DFT results

wurtzite AlN in P6$_3$mc was studied in PBEsol (remark: without LO-TO splitting), where its highest zone-center phonon frequency equals 715 cm⁻¹. In experiments on AlN (F-43m), the highest zone-centre phonon is 646 cm⁻¹ (film, infrared spectroscopic ellipsometry).
cubic AuZn$_3$ in Pm$\bar{3}$m (on the lattice of AuNi3) was studied in r²SCAN (remark: without LO-TO splitting), where its highest zone-center phonon frequency equals 270 cm⁻¹.
Hg2Zn5S5Te2 in R3m was studied in PET-OMat-S (machine-learned potential) (remark: without LO-TO splitting), where its highest zone-center phonon frequency equals 313 cm⁻¹.
Within PBEsol, cubic TiPdNiSn in F$\bar{4}$3m (remark: without LO-TO splitting) is found to have a highest zone-center phonon frequency of 194 cm⁻¹.
Within Stillinger-Weber (force field), rhombohedral Cd$_3$Zn$_2$Se$_2$Te$_3$ in R3m (-1.5% biaxial strain in the (0001) plane) (remark: without LO-TO splitting) is found to have a highest zone-center phonon frequency of 297 cm⁻¹.
tetragonal Li$_2$GaScO$_4$ in I$\bar{4}$ was studied in PBEsol (remark: without LO-TO splitting), where its highest zone-center phonon frequency equals 669 cm⁻¹.
Within HSE06, tetragonal Pd$_5$ZnAs in P4/mmm (on the lattice of Pd5ZnP) (remark: without LO-TO splitting) is found to have a highest zone-center phonon frequency of 267 cm⁻¹.
tetragonal Mg$_2$CuGaS$_4$ in I$\bar{4}$2m was studied in PBEsol (remark: without LO-TO splitting), where its highest zone-center phonon frequency equals 373 cm⁻¹.
Within PBEsol, ZrMoSi4C6 in Pmm2 (remark: without LO-TO splitting) is found to have a highest zone-center phonon frequency of 845 cm⁻¹.
monoclinic KHClI in Pm was studied in PBEsol (remark: without LO-TO splitting), where its highest zone-center phonon frequency equals 1811 cm⁻¹.
Within Stillinger-Weber (force field), hexagonal ZnTe in P6$_3$mc (at 4 GPa) (remark: without LO-TO splitting) is found to have a highest zone-center phonon frequency of 296 cm⁻¹. In experiments on ZnTe (zinc blende, F-43m) at ambient pressure, the highest zone-centre phonon is 177 cm⁻¹ (single crystal, 300 K, off-resonance Raman).
Within HSE06, Au2Cd3 in P-3m1 (remark: without LO-TO splitting) is found to have a highest zone-center phonon frequency of 151 cm⁻¹.
Ca2BiSbO6 in C2/m (on the lattice of Ca2InSbO6) was studied in PBEsol (remark: without LO-TO splitting), where its highest zone-center phonon frequency equals 748 cm⁻¹.
trigonal Sr$_2$TeCl$_2$ in P$\bar{3}$m1 was studied in WC (remark: without LO-TO splitting), where its highest zone-center phonon frequency equals 180 cm⁻¹.
Within PBEsol, tetragonal Cu$_3$AgCl$_4$ in I$\bar{4}$2m (+1.6% biaxial strain in the (001) plane, other dimensions held) (remark: without LO-TO splitting) is found to have a highest zone-center phonon frequency of 238 cm⁻¹.
orthorhombic CoB in Cmcm (+1.12% shear strain between [010] and [100]) was studied in PBEsol (remark: without LO-TO splitting), where its highest zone-center phonon frequency equals 698 cm⁻¹.
Within r2SCAN+D3(BJ), trigonal ZrTiSnS$_6$ in P3m1 (remark: without LO-TO splitting) is found to have a highest zone-center phonon frequency of 375 cm⁻¹.
monoclinic Cd$_3$In$_2$GaP$_3$Se$_3$ in Cm (+0.8% biaxial strain in the (010) plane) was studied in r²SCAN (remark: without LO-TO splitting), where its highest zone-center phonon frequency equals 342 cm⁻¹.
Within r²SCAN, scheelite-type BaMoO$_4$ in I4$_1$/a (remark: without LO-TO splitting) is found to have a highest zone-center phonon frequency of 908 cm⁻¹. Experiment gives it a highest zone-centre phonon of 892 cm⁻¹ (spontaneous Raman).
Within PBEsol, GaAl4N5 in Immm (+1.5% uniaxial strain along [010]) (remark: without LO-TO splitting) is found to have a highest zone-center phonon frequency of 775 cm⁻¹.
Within PET-OMat-S (machine-learned potential), orthorhombic Mg$_4$NiRh in Cmmm (-2% biaxial strain in the (010) plane) (remark: without LO-TO splitting) is found to have a highest zone-center phonon frequency of 320 cm⁻¹.
Within PBEsol, rhombohedral HgZn$_4$SSe$_4$ in R3m (+0.5% biaxial strain in the (10-10) plane) (remark: without LO-TO splitting) is found to have a highest zone-center phonon frequency of 311 cm⁻¹.
Within PBEsol, La2In3Sn in Cm (remark: without LO-TO splitting) is found to have a highest zone-center phonon frequency of 162 cm⁻¹.
Within SevenNet-0 (machine-learned potential), tetragonal Ti$_2$AgAl$_8$ in P4/mmm (remark: without LO-TO splitting) is found to have a highest zone-center phonon frequency of 294 cm⁻¹.